Computed values

r2SCAN meta-GGA predicts that rhombohedral RaWF6 [R-3m, no. 166] has a calculated minimum vertical band gap of 0.234 eV.
HSE06 hybrid DFT predicts that Cs2GeF2Cl4 [I4/mmm] has a calculated minimum vertical band gap of 4.758 eV.
HSE06 hybrid DFT gives rhombohedral BiInF6 [R-3, no. 148] a calculated minimum vertical band gap of 6.098 eV.
HSE06+D3 predicts that a sheet of Hf2S3Se [P21/m] (1 layer) has a calculated minimum vertical band gap of 1.772 eV.
HSE06 hybrid DFT gives the (100) surface plane of orthorhombic In2Ga3P4As [Imm2, no. 44] (4.0 Å thick layer) a calculated minimum vertical band gap of 2.146 eV.
HISS predicts that a (11-20) surface slab of AgInSe2 (~9 Å thick, indexed on the ordered crystal's axes, outermost Se replaced by S) has a calculated minimum vertical band gap of 1.787 eV.
HISS predicts that the (110) surface plane of monoclinic La2NSeF [C2/m, no. 12] (7.6 Å thick layer) (remark: doubtful: the cells may differ in a second way, such as a distortion that only some of them made, so their differences needn't come from the stated change) has a calculated minimum vertical band gap of 3.050 eV.
HSEsol predicts that monoclinic Hf3TiS2Se6 [C2, no. 5] has a calculated minimum vertical band gap of 0.879 eV.
PBE0@PBE gives tetragonal Li2CN2 [I4/mmm, no. 139] a calculated minimum vertical band gap of 5.598 eV.
HSE06 hybrid DFT predicts that the (100) surface of Ba2TiSe4 [I4/mmm] (4.9 Å film) has a calculated minimum vertical band gap of 1.821 eV.
HSE06 hybrid DFT gives tetragonal HfS [I41md, no. 109] a calculated minimum vertical band gap of 0.449 eV.
DFT (PBEsol) gives the (110) surface of InGaSb2 [Pmn21] (8.7 Å film) a calculated minimum vertical band gap of 0.685 eV. When bulk Ga0.5In0.5Sb (alloy, F-43m) is measured, the band gap is 0.34 eV.
HSE06+D3 predicts that an isolated sheet of monoclinic SrMg2I6 [C2/m, no. 12] (number of layers: 2) has a calculated minimum vertical band gap of 4.514 eV.
HSE06@PBE predicts that an isolated sheet of rhombohedral SnZnSSe [R3m, no. 160] (number of layers: 3) has a calculated minimum vertical band gap of 1.777 eV.
N12-SX predicts that the (100) surface plane of orthorhombic HgZn2S3 [Imm2, no. 44] (3.9 Å thick layer) has a calculated minimum vertical band gap of 3.203 eV.
r2SCAN meta-GGA gives the (11-20) surface of CsICl6 [R-3m] (15.0 Å film) a calculated minimum vertical band gap of 2.442 eV.
r2SCAN meta-GGA predicts that orthorhombic-I ZrO2 [Pbca, no. 61] has a calculated minimum vertical band gap of 4.413 eV. As measured, ZrO2 (monoclinic, P21/c) has a smallest direct gap of 5.3 eV (electron energy loss spectroscopy).
HSE06+D3 gives an isolated sheet of rhombohedral InGeTe3 [R-3, no. 148] (number of layers: 2) a calculated minimum vertical band gap of 1.468 eV and a reciprocal of the direction-averaged inverse hole effective mass of 0.274 m_e.
r2SCAN meta-GGA predicts that the (11-20) surface plane of trigonal BaMgBiH [P3m1, no. 156] (9.6 Å thick layer) has a calculated minimum vertical band gap of 1.822 eV.
DFT (PBEsol) predicts that the (010) surface plane of monoclinic Sr2AlGeAs [P21/m, no. 11] (12.8 Å thick layer) has a calculated minimum vertical band gap of 0.323 eV.
HSE06 hybrid DFT predicts that the (11-20) surface plane of rhombohedral MgPb3S4 [R-3m, no. 166] (8.1 Å thick layer) has a calculated minimum vertical band gap of 2.450 eV.
DFT (PBEsol) gives the (100) surface plane of tetragonal AgCuIn2S4 [I-42m, no. 121] (8.5 Å thick layer) a calculated minimum vertical band gap of 0.501 eV.
BEEF-vdW predicts that a (0001) surface slab of Mg3Bi2 (slab thickness of about 14 Å) has a calculated minimum vertical band gap of 0.450 eV.
MS0 gives the (110) surface plane of tetragonal YScIn2N4 [P4mm, no. 99] (11.7 Å thick layer) a calculated minimum vertical band gap of 1.181 eV.